- IrMn3 in I4/mmm, no. 139, +1.2% biaxial strain in the (001) plane: DFT-PBEsol mean density of states in a window of roughly ±0.2 eV centred on E_F 1.387 states/eV per atom, spin polarization near the Fermi level 7.44 %, largest single-site spin moment (m_max) 0.587 Bohr magnetons, strain-induced change in total energy 4.400 meV atom⁻¹, ⟨σ_∥⟩ (tension positive) 5.461 GPa; vs measured: unstrained IrMn3 (L12 (AuCu3 type), Pm-3m): ordered moment = 2.6 μB (for Mn)
- Cr5NiRhV in P1, no. 1, on the lattice of Ta5VRhNi: DFT-r2SCAN (remark: doubtful) magnetic moment 0.99 Bohr magnetons per atom
- distrontium iridium tetroxide in I4/mmm, no. 139: DFT-r2SCAN V/N 14.0 Å^3/atom; vs measured: Sr2IrO4 (I41/acd): volume = 13.89 Å³/atom (diffraction)
- Ti2NbNi3Cu3Al3 in Imm2, at 5 GPa: DFT-HSE06 V/N 12.8 Å^3/atom
- ordered Cu2Al0.5Ga0.5 in Pmc2_1, no. 26, on the lattice of Au4AlGa: DFT-HSE06 calculated bandgap 0.00 eV
- PbSe3Sn in Amm2, no. 38: WC (remark: doubtful: it includes the strain energy of another functional's geometry) formation energy per atom -0.23 eV atom⁻¹
- Ti4Al2CN in P-31m, at 15 GPa: PET-OMAD-S (machine-learned potential) V/N 12.1 Å^3/atom
- Sn5ZnSe3Te3 in P3m1: DFT-PBEsol V/N 34.9 Å^3/atom
- V6WSi in Pm-3: DFT-HSE06 Hill-averaged Poisson ratio 0.325, aggregate compressional wave velocity V_P 6.459 km/s, transverse sound velocity v_t of the polycrystalline aggregate 3.290 km/s, Debye temperature from elastic constants 463.2 K
- Au6Hf3TiZr2 in Cmm2, no. 35: DFT-r2SCAN V/N 19.1 Å^3/atom
- C2I4O2Pt2 in C2/c, no. 15, at 6 GPa: r2SCAN+rVV10 m_e* 0.73 mₑ
- MnAgGa2 in P4/mmm: WC magnetic moment 0.54 Bohr magnetons per atom